| Compound | Symmetry | Case | Functional | Remark | Enthalpy of formation [eV/atom] | lab value |
|---|---|---|---|---|---|---|
| LaY3Ta2Nb2O16 | C2 | - | r2SCAN meta-GGA | - | -3.54 | - |
| Pb<sub>5</sub>S<sub>4</sub>Se | R-3m | - | DFT (PBE) | doubtful: it includes the strain energy of another functional's geometry | -0.55 | - |
| BiSn<sub>5</sub>Na<sub>2</sub> | I4/mmm | - | MACE-MPA-0 (machine-learned potential) | - | -0.12 | - |
| HgSbS<sub>3</sub> | P-1 | two-dimensional crystal, 1 layer | DFT-LDA | - | -0.02 | - |
| Ga8TeSSe6 | Cm | - | PBE+D3(BJ) | - | -0.53 | - |
| beta-silicon nitride | P6<sub>3</sub>/m | - | DFT (PBE) | doubtful: it includes the strain energy of another functional's geometry | -1.10 | formation enthalpy = -828 kJ/mol (powder, 298.15 K, fluorine combustion calorimetry) |
| rock-salt titanium nitride | Fm-3m | - | DFT (PBE) | doubtful: it includes the strain energy of another functional's geometry | -1.94 | formation enthalpy = -336 kJ/mol (NaCl type, 298 K) |
| Nb<sub>2</sub>TaP<sub>3</sub> | C2 | - | DFT (PBEsol) | doubtful: it includes the strain energy of another functional's geometry | -1.06 | - |